crystal	space group	case	method	cell volume per atom [Å³/atom]	expt.
NbZr3O8	R-3m	at 7.5 GPa	DFT-PBEsol	10.4	-
Ba$_2$BiTaO$_6$	Pmm2	-	DFT-PBE	18.3	-
SrBiCuSe$_3$	Cmcm	-	SevenNet-l3i5 (machine-learned potential)	25.6	-
HfSSe	P3m1	-	DFT (LDA)	21.9	-
VMoN$_2$	P6$_3$/mmc	-	PET-OMat-S (machine-learned potential)	9.3	-
h-WO$_3$	P6/mmm	-	DFT-PBEsol	15.1	volume 14.99 Å³/atom (diffraction)
AlTaO$_4$	Cmc2$_1$	-	MACE-MPA-0 (machine-learned potential)	12.2	AlTaO4 (C2/m): volume 11.73 Å³/atom (diffraction)
Ga2TeSe	R3m	-3.6% biaxial strain in the (0001) plane	DFT (LDA)	24.9	-